Simulation summary

LuCd4O(BO3)3 in No. 8 by MS2 -> computed direct gap E_g^dir 2.38 eV
chalcopyrite CuAlS2 in I-42d by PET-OMAD, Reuss's bound at 300 K, on a structure that the potential relaxed and DFT didn't -> bulk elastic modulus 88 GPa [expt.: bulk modulus = 99 GPa (chalcopyrite)]
Ba2HgS5 in Pnma by BEEF-vdW -> enthalpy of formation -1.20 eV atom⁻¹
NdTe2 in No. 129, r2SCAN+rVV10 optimized structure by mTASK (remark: 4f levels left out) -> computed energy band gap 0.00 eV [expt.: band gap = 0.48 eV]
hexagonal LaBr3 in P63/m by RPBE (remark: it relaxed far from the starting structure) -> lattice parameter along the a axis 11.997 Å, lattice parameter c 4.077 Å [expt.: a = 7.97, c = 4.51 Å (Y(OH)3 type)]
CsGdZnTe3 in No. 63 by DFT (PBEsol) -> enthalpy of formation -1.09 eV atom⁻¹
AlB2-type LuB2 by optB86b-vdW -> lattice parameter along the a axis 3.226 Å, lattice parameter c 3.685 Å [expt.: a = 3.246, c = 3.704 Å (hexagonal)]
K2PdSe10 in No. 55 by PBE0 -> cell volume per atom 31.2 Å3/atom
triphylite (LiFePO4) by BEEF-vdW -> enthalpy of formation -1.98 eV atom⁻¹ [expt.: formation enthalpy = -1616 kJ/mol (high-temperature drop calorimetry)]
antifluorite Mg2Sn in No. 225 by rev-vdW-DF2 -> shear modulus (isotropic average) 28.9 GPa, orientation-averaged Young's modulus 70.5 GPa, effective isotropic Poisson ratio 0.218, elastic modulus C11 74.1 GPa, elastic modulus C12 25.5 GPa, elastic modulus C13 25.5 GPa [expt.: shear modulus = 34.2 GPa (Voigt average from measured stiffnesses), C11 = 82.4 GPa, C12 = 20.8 GPa (sound velocities)]
Magnéli phase V4O7 by BEEF-vdW -> longitudinal sound velocity 8.07 km/s, transverse sound velocity v_t 4.24 km/s, T_D 645 K [expt.: Debye temperature = 729 K]
Pd in Fm-3m by rVV10 -> elastic modulus C33 188 GPa, elastic modulus C44 69.8 GPa, elastic modulus C66 69.8 GPa [expt.: C44 = 71.37 GPa (single crystal, 293 K, ultrasonic)]
GaMo4S8 in No. 216 by vdW-DF2 -> cell volume per atom 19.8 Å3/atom [expt.: volume = 17.77 Å³/atom (diffraction)]
Ca4Al6WO16 in No. 217 by DFT (PBE) -> cell volume per atom 15.6 Å3/atom [expt.: volume = 14.85 Å³/atom (diffraction)]
MnSn2 in No. 140 by revPBE+D3 (remark: in its own antiferromagnetic order) -> total magnetic moment per atom 0.00 Bohr magnetons per atom
B2 ZrRu in Pm-3m by DFT (PBEsol) -> total magnetic moment per atom 0.00 Bohr magnetons per atom